Simulation summary

Calculations on neutral v_Cu in stannite-type Cu₂HgGeTe₄ (32 atoms per supercell) with DFT-HSE06 yield a calculated widest gap near the Fermi level of 0.517 eV and a calculated gap between filled and empty levels of 0.000 eV.

With HISS, we obtain for PbCd₇S₈ in No. 38 a calculated widest gap near the Fermi level of 1.704 eV and a calculated gap between filled and empty levels of 1.704 eV.

Calculations on Si_P in HfP₂S₆ in No. 43 (1 in every 8 substituted) with DFT-HSE06 yield a calculated widest gap near the Fermi level of 3.094 eV and a calculated gap between filled and empty levels of 0.000 eV.

Calculations on neutral v_Ga (site 1 of 2) in InGa₂AlP₄ in No. 156 (32 atoms per supercell) with DFT-HSE06 (remark: doubtful: the moment doesn't fit the electron count, so bands are partly filled on this k-mesh) yield a calculated widest gap near the Fermi level of 0.839 eV, a calculated gap between filled and empty levels of 0.000 eV, a net spin moment of the cell of 2 μB and a largest spin moment on one atom of 0.250 μB.

When undoped TiS2 (C6 (CdI2 type), P-3m1) is measured, the optical gap is 0.7 eV (298 K, near-stoichiometric, slightly Ti-rich). Calculations on Zr_Ti in 1T-titanium disulphide (1 in every 9 substituted) with DFT-HSE06 yield a calculated widest gap near the Fermi level of 0.754 eV and a calculated gap between filled and empty levels of 0.754 eV.

Calculations on Cd_In (site 2 of 5) in In₅GaP₃As₃ in No. 6 (1 in every 10 substituted) with r2SCAN+rVV10 yield a calculated widest gap near the Fermi level of 0.293 eV and a calculated gap between filled and empty levels of 0.000 eV.

Measurements on undoped InSe (P-6m2) find a band gap of 1.31 eV (4 K, near-band-edge photoluminescence peak). With HSE06+D3(BJ), we obtain for Zn_Se (site 1 of 2) in ε-indium(II) selenide in No. 187 (1 in every 16 substituted) a calculated widest gap near the Fermi level of 0.299 eV and a calculated gap between filled and empty levels of 0.000 eV.

Calculations on a neutral Bi vacancy (site 1 of 2) in CsRbCa2Bi2 in P4mm (24-atom cell) with DFT-HSE06 yield a calculated widest gap near the Fermi level of 0.657 eV, a calculated gap between filled and empty levels of 0.000 eV, a net spin moment of the cell of 1 μB and a largest spin moment on one atom of 0.042 μB.